Computed values

## InAgPdTi in F$\bar{4}$3m, at 4 GPa
PET-OMat-S (machine-learned potential) results
remark: without LO-TO splitting
highest Γ-point phonon frequency: 192 cm⁻¹

## BiLiSe$_{2}$ in R$\bar{3}$m
PET-MAD-S 1.6 (machine-learned potential) results
remark: without LO-TO splitting
highest Γ-point phonon frequency: 227 cm⁻¹

## SnSi3O8 in C2/m, +2% biaxial strain in the (010) plane, other dimensions held
PBEsol results
remark: without LO-TO splitting
highest Γ-point phonon frequency: 822 cm⁻¹

## GaIn$_{2}$As$_{2}$Sb in P$\bar{3}$m1, -0.8% biaxial strain in the (0001) plane
PBE results
remark: without LO-TO splitting
highest Γ-point phonon frequency: 132 cm⁻¹

## ordered In$_{0.5}$Al$_{0.5}$P$_{0.5}$As$_{0.5}$ in P3m1, +0.5% biaxial strain in the (0001) plane
PBEsol results
remark: without LO-TO splitting
highest Γ-point phonon frequency: 405 cm⁻¹

## tetragonal SrC$_{2}$, -3% uniaxial strain along [110]
PBEsol results
remark: without LO-TO splitting
highest Γ-point phonon frequency: 1838 cm⁻¹
lab value: unstrained SrC2 (I4/mmm): highest zone-centre phonon = 1847 cm⁻¹ (powder, Raman)

## Li$_{5}$NCl$_{2}$ in R$\bar{3}$m, +1.5% uniaxial strain along [1-100]
PBEsol results
remark: without LO-TO splitting
highest Γ-point phonon frequency: 656 cm⁻¹

## NiSe in P4$_{2}$/mmc, -1.5% uniaxial strain along [001]
r²SCAN results
remark: without LO-TO splitting
highest Γ-point phonon frequency: 314 cm⁻¹